First-principles data

CuBiO3 (R-3c) by PBE -> elastic constant C44 51.87 GPa, Voigt-Reuss-Hill Poisson ratio ν_VRH 0.308, polycrystalline P-wave velocity 4.451 km/s, speed of sound (shear waves, polycrystal) 2.344 km/s, ΘD (elastic) 322.9 K
ordered Hf₀.₅Ti₀.₅O₂ (I4₁/amd) by PBEsol -> minimum optical phonon frequency ω_min at the Γ point (imaginary modes negative) 106.3 cm-1, relative permittivity εr (electronic contribution, averaged over directions) 5.019, mean long-wavelength refractive index 2.240, birefringence n∥ − n⊥ relative to the optic axis 0.205; vs measured: Hf0.5Ti0.5O2 (orthorhombic, Pbcn): refractive index = 2.08 (film, at 550 nm, as deposited, XPS Hf:Ti 0.48:0.52)
lithium hydroxide (P4/nmm), (001) plane strained biaxially by +1% by PBE+D3(BJ) -> average volume per atom 8.4 Å3/atom; vs measured: unstrained LiOH (P4/nmm): volume = 9.08 Å³/atom (diffraction)
BeO (P42/mnm), -2% biaxial strain in the (001) plane by PBEsol -> total energy per atom referenced to zero strain 7.653 meV/atom, average in-plane stress (σxx + σyy)/2 (tensile > 0) -8.277 GPa
yttrium platinum antimonide (F4̄3m), (001) plane strained biaxially by +2% by HSE06 -> computed minimum direct energy gap 0.688 eV; vs measured: unstrained YPtSb (F-43m): band gap = 0.16 eV (high-temperature resistivity)
tetragonal perovskite lead titanate, uniaxial strain ε = -1.5% along [001] by GW (G₀W₀@PBE) -> computed minimum direct energy gap 4.486 eV
Al₂Mo (Fm3̄m) by PBEsol (remark: without LO-TO splitting) -> maximum zone-center phonon frequency (no LO-TO splitting) 283 cm-1
Ge₇Si₄Sn₃ (R3m), (0001) plane strained biaxially by +0.5% by r2SCAN -> average volume per atom 24.6 Å3/atom